Calculated properties

Within PBE, cubic ZnSe (zinc selenide) in Fm-3m is found to have a mean Fermi velocity of 4.838 10⁵ m/s.

Within PBEsol, trigonal PbSi5C3Ge3 in P3m1 (+1.5% [1-100] uniaxial strain) is found to have a mean transverse strain of -0.332 %.

orthorhombic PbSnS3 (lead tin sulfide) in Pnma was studied in PET-OMat-S (machine-learned potential), where its volume equals 25.2 Å³/atom.

trigonal MgHgZnS3 (magnesium mercury zinc sulfide) in P3m1 (-2.4% (0001) biaxial strain) was studied in PBEsol, where its strain normal to the (0001) plane equals 1.981 %.

Within r2SCAN, rhombohedral ordered In0.5GaAl0.5O3 in R3 is found to have a calculated band gap of 3.04 eV.

rhombohedral LaBiAl2O6 (lanthanum bismuth aluminum oxide) in R32 (+1% (0001) biaxial strain) was studied in MACE-MPA-0 (machine-learned potential), where its energy relative to the unstrained cell equals 2.789 meV/atom and its mean in-plane stress, positive in tension equals 3.927 GPa.

Within PET-OMat-S (machine-learned potential), cubic ordered Hf0.5Ti0.5W2 in F-43m (+1.5% shear deformation between [001] and [110]) is found to have an energy relative to the unstrained cell of 1.364 meV/atom and a shear stress of 1.608 GPa.

Within PBEsol, trigonal C5Si in P3m1 is found to have a static permittivity of 7.9.

Within PBE, C54 TiSi2 in Fddd (+0.75% [100] uniaxial strain) is found to have a lattice constant a of 4.845 Å, a lattice constant b of 8.259 Å, a lattice constant c of 8.568 Å, a density of 4.031 g/cm³, a mean distance to the nearest neighbour of 2.548 Å and a shortest distance from Ti to its first shell of neighbours of 2.563 Å. When TiSi2 (Fddd) is measured, a = 4.8, b = 8.268, c = 8.552 Å (diffraction, on the paper's own axes). When unstrained TiSi2 (orthorhombic, Fddd) is measured, the density is 4150 kg/m³.

Within PBEsol, Ge3SiO8 in Immm is found to have a volume of 9.0 Å³/atom.

Within MS2, trigonal HgCd5Se2Te4 in P3m1 (remark: doubtful: it includes the strain energy of another functional's geometry) is found to have an energy of formation of -0.39 eV/atom.

orthorhombic ZnCd2S2Se in Imm2 (-3.6% [010] uniaxial strain) was studied in PET-MAD-S 1.6+D3(BJ) (machine-learned potential), where its volume equals 23.7 Å³/atom.

trigonal ordered In0.5Ga0.5As in P3m1 (+1.6% biaxial strain parallel to (0001), zero out-of-plane strain) was studied in MACE-MPA-0 (machine-learned potential), where its energy relative to the unstrained cell equals 5.173 meV/atom and its mean in-plane stress, positive in tension equals 1.863 GPa.

rhombohedral ZrRuN2 (zirconium ruthenium nitride) in R-3m (-3% [11-20] uniaxial strain) was studied in PBEsol, where its lowest optical phonon at the zone centre (negative if imaginary) equals 75.89 cm⁻¹.

B2 MnV was studied in CHGNet 0.3.0 (machine-learned potential), where its longitudinal speed of sound in a polycrystal equals 5.660 km/s, its transverse speed of sound in a polycrystal equals 2.106 km/s and its elastic Debye temperature equals 311.6 K.

Within GW (G₀W₀@PBE), rhombohedral ordered Sc0.5Ga0.5N in R-3m is found to have a calculated band gap of 2.61 eV.

Within PET-MAD-S 1.6 (machine-learned potential), wurtzite InN is found to have a volume of 15.5 Å³/atom. Experiment gives it a volume of 15.39 Å³/atom (diffraction).

TaIrAl2 in I-4m2 (+2.4% uniaxial strain along [110], other dimensions held) was studied in revTPSS, where its density of states at the Fermi level equals 0.566 states/eV per atom and its mean Fermi velocity equals 3.457 10⁵ m/s.

Within revPBE, Nb4IrCu3 in P4/mmm is found to have a density of states within about 0.2 eV of the Fermi level of 0.784 states/eV per atom.

Within PBEsol, ZrSiO4 in P21212 (on the lattice of GeSiO4) is found to have a mean distance to the nearest neighbour of 1.736 Å and a mean distance from the Zr site to its 6 nearest neighbours of 1.988 Å.

Within PBEsol, an isolated sheet of Sn2BiNbO6 (tin bismuth niobium oxide) (in-plane ε_xx = ε_yy = +0.8%) is found to have an electron affinity of 2.88 eV.

Within Stillinger-Weber (force field), monoclinic ordered Hg0.125Zn0.875Se0.5S0.5 in Pm (-1% (001) biaxial strain) is found to have an energy relative to the unstrained cell of 1.969 meV/atom and a mean in-plane stress, positive in tension of -1.448 GPa.

Within PET-OMat-S (machine-learned potential), theta-TaN in P-6m2 (+2.4% uniaxial strain along [0001]) is found to have a volume of 11.1 Å³/atom. When unstrained TaN (P-6m2) is measured, the volume is 10.78 Å³/atom (diffraction).

Within r2SCAN, Tl in P63/mmc is found to have a volume of 30.0 Å³/atom. In experiments on it, the volume is 28.57 Å³/atom (297 K, diffraction).

orthorhombic TaV3O8 (tantalum vanadium oxide) in Cmmm was studied in PBE, where its largest spin moment on one atom equals 1.338 μB.

trigonal ScF3 (scandium fluoride) in P-3m1 (at a pressure of 12 GPa) was studied in PET-MAD-S 1.6 (machine-learned potential), where its volume equals 10.9 Å³/atom. Experimentally, ScF3 (Pm-3m) at ambient pressure has a volume of 16.15 Å³/atom (300 K, diffraction).

Al4As3Sb in R3m (+2% biaxial strain in the (0001) plane) was studied in PBEsol0, where its calculated smallest direct gap equals 1.776 eV.

Within PBE+D3(BJ), trigonal SiTe2 in P-3m1 (remark: without LO-TO splitting) is found to have a top optical phonon of 300 cm-1.

Within PBE, cubic Fe7Pt intermetallic in Im-3m (same cell size and shape as Fe7Co) is found to have a density of states within about 0.2 eV of the Fermi level of 1.075 states/eV per atom, a spin polarisation near the Fermi level of 6.28 % and a largest spin moment on one atom of 2.243 μB.

Within LDA, PAsO4 in Pnma is found to have a calculated smallest direct gap of 4.878 eV.

Within EAM (force field), FePtPdNi in Pmmm (+2.4% biaxial strain in the (100) plane) is found to have a volume of 12.9 Å³/atom.

Within PBE, cubic NaBr (sodium bromide) in F-43m is found to have an energy relative to the rocksalt structure of 61.20 meV/atom.